[r2SCAN] ordered GaAs0.5Sb0.5 [Pmn2_1]: volume = 25.7 Å³ per atom
[r2SCAN] Zr2CO [R-3m], 6 GPa: resistivity from phonons at 300 K (in the basal plane) = 12.04 μΩ cm, resistivity from phonons at 300 K (along c) = 37.61 μΩ cm, electron-phonon coupling constant λ = 0.466, electrons' mean free path at 300 K = 7.909 nm
[PBEsol] MgCd3Zn2Se6 [P3m1]: elastic constant C13 = 38.15 GPa, elastic constant C33 = 95.98 GPa, elastic constant C44 = 14.30 GPa, Poisson's ratio (Hill average) = 0.356, longitudinal speed of sound in a polycrystal = 3.853 km/s, transverse speed of sound in a polycrystal = 1.824 km/s
[HSE06] Sc3Mn2Zn [P4/mmm] (remark: doubtful): lowest optical phonon at the zone centre (negative if imaginary) = 107.7 cm⁻¹
[r2SCAN] ordered Cd0.25Hg0.75S0.25Se0.25Te0.5 [Cm]: highest zone-centre vibration of the computed cell = 240.2 cm⁻¹, energy of mixing from Cd4SSeTe2 and Hg4SSeTe2 in the P-42m structure = 3.061 meV/atom
[MS1] magnesium boron nitride [P4/mmm], under uniaxial strain of -2.4% in the [110] direction: volume = 10.6 Å³ per atom; vs experimental value: unstrained Mg3BN3 (P63/mmc): volume = 12.46 Å³/atom (diffraction)
[GW (G₀W₀@r2SCAN)] NiO2F2 [P-1], same cell size and shape as PdO2F2: calculated band gap = 2.38 eV
[LDA] In2B3Sb5 [R3m] (remark: doubtful): density of states within about 0.2 eV of the Fermi level = 0.447 states/eV per atom